First-principles data

| Compound | Symmetry | System | experiment | Method | Remark | Result |
|---|---|---|---|---|---|---|
| Ti3Ta2NbFe3Ru3 | Cmm2, #35 | - | - | DFT (r2SCAN) | - | net magnetic moment 0.2 μB/atom |
| Cs2SrCaBr6 | Fm-3m, #225 | - | - | DFT-PBEsol | - | bulk modulus 21 GPa |
| Hf2Mn3Ir | R-3m | -1% biaxial strain in the (11-20) plane | - | DFT (r2SCAN) | not the ground state | volume 16 Å³/atom |
| KBaBi | F-43m, #216 | - | - | DFT-PBEsol | - | shear modulus (Hill average) 8.92 GPa; Young's modulus (Hill average) 23.13 GPa; elastic constant C11 33.38 GPa; elastic constant C12 11.64 GPa; elastic constant C44 7.82 GPa; highest zone-centre vibration of the computed cell 109.8 cm⁻¹ |
| ZrHf2SSe5 | P3m1 | - | - | r2SCAN+rVV10 | - | volume 25 Å³/atom |
| LiLaTe2 | R-3m, #166 | - | - | PBEsol+D3 | - | lowest optical phonon at the zone centre (negative if imaginary) 99.13 cm⁻¹ |
| stannic selenide | I-42d, #122 | on the lattice of GeSe2 | unstrained SnSe2 (P-3m1): static permittivity 10 (along c, infrared reflectivity) | DFT-PBEsol | doubtful | static dielectric constant 17 |
| SnMo3S5Te3 | P3m1, #156 | - | - | rVV10 | - | shear modulus (Hill average) 21.13 GPa; Young's modulus (Hill average) 53.94 GPa; elastic constant C11 127.9 GPa; elastic constant C12 44.82 GPa; elastic constant C13 10.43 GPa; elastic constant C33 41.98 GPa |
| HfZrSi | P4/nmm | on the lattice of HfTiSi | - | r2SCAN+rVV10 | - | density of states within about 0.2 eV of the Fermi level 0.438 states/eV per atom |
| WNbC2 | P31m, #157 | - | - | DFT-PBEsol | - | phonon-limited resistivity at 300 K 49 μΩ cm |
| MgLu3O | Pm-3m, #221 | +2% biaxial strain in the (111) plane | - | hybrid DFT (HSE06) | - | theoretical band gap 0.0 eV |
| Na4RaP2 | R-3m | -3% uniaxial strain along [1-100] | - | N12-SX | - | theoretical smallest direct gap 1.378 eV; energy relative to the unstrained cell 4.904 meV/atom; uniaxial stress, positive in tension -2.017 GPa |
| LiO8 | Cm, #8 | at 6 GPa | - | DFT-PBEsol | - | volume 9 Å³/atom |
| ZrMoZn6 | P4/mmm, #123 | - | - | MACE-MPA-0 (machine-learned potential) | - | shear modulus (Hill average) 32.38 GPa; Young's modulus (Hill average) 88.09 GPa; elastic constant C11 141.9 GPa; elastic constant C12 112.9 GPa; elastic constant C13 83.48 GPa; elastic constant C33 119.2 GPa |
| Ti4PdPt3Ge4 | P-43m, #215 | - | - | BEEF-vdW | - | bulk modulus 137 GPa |
| W3MoCo2 | Fmm2 | on the lattice of Nb3MoCo2 | - | DFT (r2SCAN) | - | mean distance to the nearest neighbour 2.545 Å; mean distance from the W site to its 15 nearest neighbours 2.949 Å |
| CdZnHg2SeTe3 | Cm, #8 | - | - | N12 | - | shear modulus (Hill average) 16.08 GPa; Young's modulus (Hill average) 42.68 GPa; highest zone-centre vibration of the computed cell 184.2 cm⁻¹; energy of mixing from CdHg3SeTe3 and CdZn3SeTe3 in the R3m structure 4.895 meV/atom; Poisson's ratio (Hill average) 0.328; longitudinal speed of sound in a polycrystal 3.036 km/s |
| Zr2TiSiO8 | C222 | - | - | DFT (r2SCAN) | doubtful | hole mass (harmonic mean over directions) 2.992 m_e |
| CdCN2 | R-3m | -0.75% uniaxial strain along [11-20] | unstrained CdCN2 (R-3m): a = 3.532, c = 14.555 Å (diffraction) | DFT (r2SCAN) | - | lattice constant c 14.57 Å; density 4.805 g/cm³; mean distance to the nearest neighbour 1.512 Å; shortest distance from C to its first shell of neighbours 1.228 Å; longest distance from C to its first shell of neighbours 1.228 Å; mean transverse strain 0.214 % |
| Sr3SeTe2 | P-3m1, #164 | - | - | hybrid DFT (HSE06) | - | theoretical smallest direct gap 3.245 eV |
| TaNbAsP | Imm2 | - | - | DFT (r2SCAN) | doubtful | phonon-limited resistivity at 300 K 24 μΩ cm |
| germanium disulphide | P42/nmc, #137 | - | - | DD-PBE0 | - | theoretical smallest direct gap 2.576 eV |
| hexagonal gallium monotelluride | P63/mmc, #194 | -2.4% uniaxial strain along [1-100] | GaTe (P63/mmc): smallest direct gap 1.45 eV (film, optical transmission) | HSE06+D3 | - | theoretical smallest direct gap 1.715 eV; energy relative to the unstrained cell 4.199 meV/atom; uniaxial stress, positive in tension -1.798 GPa |
| rubidium tantalate | Cmmm, #65 | - | - | hybrid DFT (HSE06) | - | theoretical smallest direct gap 4.109 eV |
| Zr2Co | I4/mmm | on the lattice of Ti2Co | - | LAK | - | density of states within about 0.2 eV of the Fermi level 0.839 states/eV per atom; mean Fermi velocity 3.469 10⁵ m/s |
| Ge2SnTe2S2 | Cm, #8 | - | - | DFT (LDA) | doubtful: it includes the strain energy of another functional's geometry | formation energy -0.2 eV/atom |
| Zr3S3SeTe2 | Cm, #8 | +1.5% biaxial strain in the (001) plane | - | r2SCAN+D3(BJ) | without LO-TO splitting | highest zone-center phonon frequency 326 cm-1 |
| VCoSi | F-43m, #216 | +2.4% biaxial strain in the (001) plane, other dimensions held | - | DFT (LDA) | - | energy relative to the unstrained cell 21.77 meV/atom; mean in-plane stress, positive in tension 11.05 GPa |
| Ga3NP2 | P63mc, #186 | on the lattice of Al3NP2 | - | DFT (r2SCAN) | - | mean distance to the nearest neighbour 2.144 Å; mean distance from the Ga site to its first shell of neighbours 2.209 Å |
| MgSc2Ir | P4/mmm, #123 | on the lattice of MgSc2Ni | - | SCAN+rVV10 | doubtful | mean Fermi velocity 2.781 10⁵ m/s |
| CsCl-type MoAl | - | - | - | hybrid DFT (HSE06) | - | density of states within about 0.2 eV of the Fermi level 1.082 states/eV per atom; mean Fermi velocity 5.419 10⁵ m/s |
| CaZnSi | C2/m, #12 | - | - | PET-MAD-S 1.6 (machine-learned potential) | without LO-TO splitting | highest zone-center phonon frequency 347 cm-1 |